Computed values

PBEsol run on CdPb [P4/mmm, no. 123] finished: bulk modulus = 51 GPa
PBE run on antifluorite Rb2Se [Fm-3m, no. 225] finished: mean electron mass = 0.32 electron masses
optB88-vdW run on HfNb2N3 [I4/mmm] finished: volume = 11.4 Å³ per atom
PBE run on cubic CdTe, +3% axial strain along [001] at fixed cross-section finished: mean electron mass = 0.05 electron masses [lab value: unstrained CdTe (F-43m): electron mass = 0.11 m_e (298 K)]
LDA (VWN) run on B2 YRh finished: calculated band gap = 0.00 eV
GW (G₀W₀@PBE) run on ordered Sc0.5Al0.5N [P-4m2, no. 115], (001) plane strained biaxially by -2.4% (remark: doubtful: the pseudopotential, basis or grid may have caused an error) finished: calculated smallest direct gap = 4.247 eV
WC run on LaAl2Sb2 [P-3m1] finished: density of states within about 0.2 eV of the Fermi level = 0.642 states/eV per atom
PET-OMAD-S (machine-learned potential) run on rutile SnO2, at 1.5 GPa finished: elastic constant C11 = 189.6 GPa, elastic constant C12 = 202.7 GPa, elastic constant C13 = 143.6 GPa, elastic constant C33 = 396.7 GPa, elastic constant C44 = 88.59 GPa [lab value: SnO2 (P42/mnm) at ambient pressure: C13 = 155.5 GPa (single crystal), C33 = 449.6 GPa (single crystal), C44 = 103.1 GPa (single crystal, 300 K); SnO2 (cassiterite (rutile structure), P42/mnm) at ambient pressure: C11 = 261.7 GPa (298 K), C12 = 177.2 GPa (298 K)]
PBEsol run on ordered Mo0.5W0.5C [P-6m2, no. 187] finished: resistivity from phonons at 300 K (in the basal plane) = 8.739 μΩ cm, resistivity from phonons at 300 K (along c) = 12.08 μΩ cm, electron-phonon coupling constant λ = 0.166, electrons' mean free path at 300 K = 23.36 nm
optB88-vdW run on YScIn2N4 [I-4m2] (remark: doubtful) finished: hole mass (harmonic mean over directions) = 0.832 m_e
PBEsol run on bcc Na (remark: doubtful) finished: lattice constant a = 4.176 Å, mean distance to the nearest neighbour = 3.617 Å, shortest distance from Na to its first shell of neighbours = 3.617 Å, longest distance from Na to its first shell of neighbours = 3.617 Å [lab value: a = 4.3 Å (298 K)]
PET-OMat-S (machine-learned potential) run on InTe [Fm-3m, no. 225], at 4 GPa finished: volume = 28.7 Å³ per atom [lab value: InTe (Fm-3m) at ambient pressure: volume = 29.22 Å³/atom (diffraction)]
RPBE run on rock-salt ZrN [Fm-3m, no. 225], at 7.5 GPa finished: volume = 12.0 Å³ per atom [lab value: ZrN (Fm-3m) at ambient pressure: volume = 11.99 Å³/atom (diffraction)]
PBEsol run on rock-salt LaS [Fm-3m], at 2 GPa finished: volume = 23.9 Å³ per atom [lab value: LaS (Fm-3m) at ambient pressure: volume = 24.24 Å³/atom (diffraction)]
PET-MAD-S 1.6 (machine-learned potential) run on GaAl2BN4 [I-42m, no. 121] finished: elastic constant C44 = 206.3 GPa, Poisson's ratio (Hill average) = 0.225, Vickers hardness (empirical estimate) = 22.76 GPa, longitudinal speed of sound in a polycrystal = 10.01 km/s, transverse speed of sound in a polycrystal = 5.962 km/s, elastic Debye temperature = 933.5 K
PBEsol run on half-Heusler TiPtGe, at 12 GPa (remark: without LO-TO splitting) finished: top optical phonon = 280 cm⁻¹
rev-vdW-DF2 run on Ge2STe [R3m] finished: bulk modulus = 40 GPa
PET-MAD-S 1.6 (machine-learned potential) run on Mo2AsP [P-6m2] (remark: without LO-TO splitting) finished: top optical phonon = 407 cm⁻¹
PBEsol run on LiPF6 [R-3] finished: lattice constant c = 12.67 Å, density = 2.853 g/cm³, mean distance to the nearest neighbour = 1.677 Å [lab value: a = 4.932, c = 12.65 Å (rhombohedral, hexagonal axes), density = 2.84 g/cm³]
PBE run on Pd2Ag3 [P-3m1, no. 164] finished: volume = 18.9 Å³ per atom
PBEsol run on AgCuAl [P3m1, no. 156] finished: lowest optical phonon at the zone centre (negative if imaginary) = 83.14 cm⁻¹, resistivity from phonons at 300 K (in the basal plane) = 7.083 μΩ cm, resistivity from phonons at 300 K (along c) = 5.953 μΩ cm, electron-phonon coupling constant λ = 0.335, electrons' mean free path at 300 K = 14.59 nm
PBE run on alpha-GeTe, (0001) plane strained biaxially by -1.6% finished: calculated smallest direct gap = 0.781 eV
PBEsol run on fergusonite LaNbO4 [C2/c], at 12 GPa finished: volume = 12.5 Å³ per atom [lab value: LaNbO4 (C2/c) at ambient pressure: volume = 13.85 Å³/atom (diffraction)]
PBEsol run on hexagonal CdS, at 6 GPa (remark: without LO-TO splitting) finished: top optical phonon = 334 cm⁻¹ [lab value: CdS (F-43m): highest zone-centre phonon = 246 cm⁻¹ (film, 4.1 nm, 100 K, in situ resonant Raman)]